{"compound": "BaCd4Se2S3", "space_group": "P-4m2, no. 115", "method": "r²SCAN+rVV10", "compression modulus [GPa]": 56}
{"compound": "SrYMgFeO6", "space_group": "Pc, no. 7", "method": "DFT-r2SCAN", "compression modulus [GPa]": 157}
{"compound": "CuCrO2", "space_group": "R-3m, no. 166", "expt.": "bulk modulus = 156.7 GPa (powder, high-pressure X-ray diffraction)", "method": "DFT-r2SCAN", "compression modulus [GPa]": 173}
{"compound": "Tl4PbTeBr8", "space_group": "I-4", "method": "r²SCAN+rVV10", "compression modulus [GPa]": 23}
{"compound": "Cs2CdSnSe4", "space_group": "C2/c, no. 15", "method": "r²SCAN+rVV10", "compression modulus [GPa]": 23}
{"compound": "TiNb5SnTe", "space_group": "Fmmm, no. 69", "method": "r²SCAN+rVV10", "compression modulus [GPa]": 171}
{"compound": "Sr21La6O26", "space_group": "R3m, no. 160", "method": "DFT-r2SCAN", "compression modulus [GPa]": 92}
{"compound": "epsilon-Bi2O3", "expt.": "Bi2O3 (alpha, monoclinic, P21/c): bulk modulus = 85.4 GPa (powder, 300 K, high-pressure synchrotron XRD)", "method": "DFT-r2SCAN", "compression modulus [GPa]": 28}
{"compound": "Y2Th2N3", "space_group": "R-3m", "method": "DFT-r2SCAN", "compression modulus [GPa]": 115}
{"compound": "CoO2", "space_group": "Pnnm, no. 58", "method": "DFT-r2SCAN", "compression modulus [GPa]": 246}
{"compound": "Ga3AlTeSe3", "space_group": "Cm, no. 8", "method": "r²SCAN+D4", "compression modulus [GPa]": 28}
{"compound": "CdIr2Te4", "space_group": "Fd-3m, no. 227", "method": "DFT-r2SCAN", "compression modulus [GPa]": 81}